Calculated properties

cubic Hf3N4 (space group I-43d), -1.5% biaxial strain in the (110) plane | DD-r2SCANH+SOC | calculated smallest valence-to-conduction band gap at the same k-point 1.810 eV [lab value: unstrained Hf3N4 (I-43d): band gap = 2.05 eV (soft X-ray absorption and emission spectroscopy)]
VZnHgGa (space group No. 47) | PBEsol | cell volume per atom 15.3 Å³/atom
HfTi3Bi2P2 (space group No. 156) | r2SCAN | near-Fermi-level density of states (DOS, window half-width ≈ 0.2 eV) 0.343 states/eV per atom
Pb2TiO4 (space group No. 139) | HSE06 | cell volume per atom 14.0 Å³/atom
D022 niobium trialuminide | HSE06 (remark: doubtful: it includes the strain energy of another functional's geometry) | enthalpy of formation -0.53 eV atom⁻¹
Rh2Pd3 (space group No. 166), at a pressure of 4 GPa | BEEF-vdW | near-Fermi-level density of states (DOS, window half-width ≈ 0.2 eV) 1.862 states/eV per atom
CrCoPt6 (space group No. 99), +2% (001) biaxial strain | PBEsol+DMFT | calculated band gap Eg 0.00 eV
Cd4ZnHgSe6 (space group No. 1) | r2SCAN | cell volume per atom 27.9 Å³/atom
Hf4Cr2IrRh (space group No. 123) | SevenNet-l3i5 (machine-learned potential) | enthalpy of formation -0.53 eV atom⁻¹
Ba4Zn2N2AsP (space group No. 6) | MACE-MPA-0+D3(BJ) (machine-learned potential) | enthalpy of formation -0.78 eV atom⁻¹
ScAgSe2 (space group No. 164), +0.75% (10-10) biaxial strain | PBEsol | harmonic average of the effective mass of holes over crystal directions 0.239 m_e | strain energy Es 0.757 meV atom⁻¹ | average in-plane stress (σxx + σyy)/2 (tensile > 0) 0.870 GPa
Sn3Ge2Si (space group P3m1) | rMS-RPBEl (remark: doubtful: it includes the strain energy of another functional's geometry) | enthalpy of formation 0.14 eV atom⁻¹
Au2Cu (space group No. 63), +1% (001) biaxial strain | r2SCAN | cell volume per atom 15.8 Å³/atom
rock-salt molybdenum monocarbide | LDA | near-Fermi-level density of states (DOS, window half-width ≈ 0.2 eV) 0.660 states/eV per atom | mean carrier speed at the Fermi energy 5.651 10⁵ m/s
LaHg2Tl (space group No. 225) | PBEsol (remark: doubtful) | near-Fermi-level density of states (DOS, window half-width ≈ 0.2 eV) 0.375 states/eV per atom
AuGaSeTe (space group No. 160) | optB88-vdW (remark: doubtful: it includes the strain energy of another functional's geometry) | enthalpy of formation -0.09 eV atom⁻¹
PdPbF6 (space group No. 166) | HSE06 (remark: doubtful) | harmonic average of the effective mass of holes over crystal directions 2.161 m_e
CoNiIr (space group No. 156) | r2SCAN-L | near-Fermi-level density of states (DOS, window half-width ≈ 0.2 eV) 1.258 states/eV per atom | mean carrier speed at the Fermi energy 3.019 10⁵ m/s | spin polarisation of the electronic states near the Fermi level -34.94 % | maximum local spin moment 1.835 Bohr magnetons
Ni (space group I4/mmm) | EAM (force field) | cell volume per atom 11.2 Å³/atom [lab value: Ni (Fm-3m): volume = 10.94 Å³/atom (diffraction)]
AuS (space group P21/c) | RPA@r2SCAN | enthalpy of formation -0.05 eV atom⁻¹
RuCrAs2 (space group Pmc21), on the lattice of RuCrP2 | PBEsol+DMFT | calculated band gap Eg 0.00 eV
Ti3SiO (space group No. 221) | PBEsol | density ρ 4.787 g/cc | average nearest-neighbor distance ⟨dNN⟩ 2.178 Å | lattice constant a 4.023 Å | mean Si-site bond distance (CN = 12) 2.845 Å
CaRh3Ge2 (space group P6/mmm), -3% uniaxial strain along [0001] | OFR2 (remark: doubtful: the k-mesh, or the interpolation on it, may be too coarse) | near-Fermi-level density of states (DOS, window half-width ≈ 0.2 eV) 0.311 states/eV per atom
K2NiF4-type calcium orthogermanate, -0.75% (100) biaxial strain | r2SCAN | lowest photon energy hν with α ≥ 10 μm⁻¹ 5.479 eV | 589 nm reflectivity 10.22 % | refractive index at 589 nm 1.940 | imaginary part of the refractive index at 589 nm 0.000 | refractive index at 193 nm 2.499 | imaginary part of the refractive index at 193 nm 0.390